Calculated properties

- aluminum arsenate (I4̄), ε_[001] = -1%, uniaxial: PBEsol (remark: without LO-TO splitting) highest phonon wavenumber at q = 0 (without LO–TO splitting) 949 1/cm
- cubic strontium titanate (Pm3̄m), uniaxial strain ∥ [110]: +2.4%, transverse dimensions constant: MACE-MPA-0 (machine-learned potential) energy relative to the unstrained structure 6.700 meV atom⁻¹, uniaxial stress (tension positive) 7.112 GPa
- Zr3Al (P63/mmc): PET-OMAD-S (machine-learned potential) atomic volume 20.4 Å³/atom [expt.: Zr3Al (Pm-3m): volume 21.18 Å³/atom (diffraction)]
- Mo1 W3 (R3̄m), (112̄0)-plane biaxial strain: +2.4%: r2SCAN c-axis lattice parameter 2.816 Å, density 16.43 g/cm3, average nearest-neighbor distance 2.729 Å, shortest Mo–X distance (X in the first shell) 2.729 Å, longest Mo bond length in the first coordination shell 2.816 Å, (112̄0) out-of-plane strain -1.954 %
- Ba1 Hf2 O6 Sr1 (I4̄2m): PBEsol0 theoretical band gap 6.02 eV
- Al7 Nb3 Ni2 (Fmmm): r2SCAN+rVV10 (remark: doubtful: it includes the strain energy of another functional's geometry) E_form -0.24 eV/atom
- FeCo2Pd (P4mm): PBE D(E) averaged from about 0.2 eV below to about 0.2 eV above EF 0.865 states/eV per atom, mean magnitude of the group velocity on the Fermi surface 3.342 10⁵ m/s, spin polarization P close to the Fermi level -62.38 %, maximum local spin moment 2.805 μ_B, direction-averaged ωp 6.040 eV, Drude plasma frequency for light polarized in the basal plane 6.391 eV
- Ag2 Au1 Sn1 (P3m1): PBE (remark: doubtful) D(E) averaged from about 0.2 eV below to about 0.2 eV above EF 0.302 states/eV per atom, mean magnitude of the group velocity on the Fermi surface 11.10 10⁵ m/s
- Bi3 In1 N4 (Pmmm): LAK D(E) averaged from about 0.2 eV below to about 0.2 eV above EF 0.050 states/eV per atom
- B3P2As (Cm): LDA E_form -0.31 eV/atom
- nickel(III) phosphate (P3₁21): PBE net spin moment 0.50 μB per atom
- B2 Ga1 In1 N4 (P4̄2m): GW (G₀W₀@PBE) theoretical band gap 2.73 eV